Calculations on MgZrAl<sub>2</sub> (P4/mmm, No. 123) with r²SCAN yield a mean atomic volume of 18.3 Å³/atom.
With r2SCAN+rVV10, we obtain for the (110) surface of Cu2BeSiO4 (I-42m) (remark: may be polar) a γ<sub>surf</sub> of 1.65 J/m^2.
Calculations on KSn<sub>2</sub>Sb<sub>2</sub> (R-3m, No. 166) with rev-vdW-DF2 yield a formation energy from the elements of -0.23 eV atom⁻¹.
Calculations on a PtAg<sub>2</sub>(31-2) slab (C2/m, No. 12) with r2SCAN+rVV10 yield an E<sub>vac</sub> − E<sub>F</sub> of 4.89 eV.
Calculations on GeTe (R-3m) with r²SCAN yield a formation energy from the elements of -0.07 eV atom⁻¹. Experimentally, GeTe (R3m) has a formation enthalpy of -49.6 kJ/mol (at 298 K).
Calculations on a G-phase Hf<sub>6</sub>Ni<sub>16</sub>Ge<sub>7</sub>(110) slab (nonmagnetic calculation) with r²SCAN yield a γ<sub>surf</sub> of 2.05 J/m^2.
Calculations on Ru3Al2Si3 (P-4n2) with r2SCAN+rVV10 yield a calculated VBM–CBM gap of 0.44 eV.
With r²SCAN, we obtain for Ba8Sr8Ca7GdMo8O47N (P1) (remark: the magnetic order is undecided) a magnetic moment per atom of 0.09 μB per atom.